Rb2GeSb2 (Ibam) was studied in SevenNet-0+D3(BJ) (machine-learned potential), where its compression modulus equals 13 GPa.

Within MACE-MPA-0 (machine-learned potential), K2NiCl5 (I4mm) is found to have a compression modulus of 18 GPa.

monoclinic ZrPtSSe$_{3}$ (Pm, #6) was studied in MACE-MPA-0+D3(BJ) (machine-learned potential), where its compression modulus equals 44 GPa.

orthorhombic LaZr$_{2}$Si (Cmcm, #63) was studied in r2SCAN (remark: doubtful: the cell is unstable against strain in DFT), where its compression modulus equals 63 GPa.

Within PBEsol, rhombohedral Ca$_{4}$Se$_{3}$ (R$\bar{3}$m, #166) is found to have a compression modulus of 40 GPa.

Within PBEsol, orthorhombic AgGe$_{2}$P$_{3}$ (Imm2, #44) is found to have a compression modulus of 78 GPa.

Within MACE-MPA-0 (machine-learned potential), orthorhombic CrFeIr$_{2}$ (Pmmm, #47) is found to have a compression modulus of 255 GPa.

Au8AgIn2 (C2/m) was studied in PET-OMAD-S (machine-learned potential), where its compression modulus equals 128 GPa.

Within r2SCAN, zinc-blende CuCl (F-43m) is found to have a compression modulus of 57 GPa. As measured, it has a bulk modulus of 38.1 GPa (powder, high-pressure neutron diffraction).

Within PBEsol, cubic NbIrCu$_{4}$ (F$\bar{4}$3m, #216) is found to have a compression modulus of 228 GPa.

Within HSE06, C11b molybdenum digermanide is found to have a compression modulus of 188 GPa.

tetragonal PdAgGa$_{2}$ (P4/mmm, #123) was studied in HSE06, where its compression modulus equals 103 GPa.